Within r2SCAN+rVV10, a NiCu<sub>3</sub>(111) slab (space group No. 221) (8.2 Å thin film) is found to have a WF of 4.94 eV.
Within DFT (LDA), Pb<sub>2</sub>Na<sub>3</sub> (space group No. 12) (remark: doubtful) is found to have an average DOS within approximately ±0.2 eV of the Fermi level of 0.287 states/eV per atom.
In experiments on W (Im-3m), the longitudinal speed of sound is 5.22 km/s (polycrystal, 295 K), the transverse speed of sound is 2.89 km/s (polycrystal, 295 K) and the Debye temperature is 310 K (3-layer polytype, calorimetric, Debye curve fitted where Cm = half of 3R). Within MACE-MPA-0 (machine-learned potential), W (space group No. 229) is found to have an isotropic aggregate V<sub>P</sub> of 5.462 km s⁻¹, an aggregate shear-wave velocity V<sub>S</sub> of 2.812 km s⁻¹ and a Debye characteristic temperature from elastic data of 372.0 K.
Within DFT-PBEsol, a neutral In-on-Sc antisite (site 2 of 2) in Sc4InN5 (space group R-3m) (30-atom cell) is found to have a theoretical largest E<sub>g</sub> near the Fermi energy of 0.582 eV and a theoretical highest occupied to lowest unoccupied eigenvalue gap of 0.582 eV.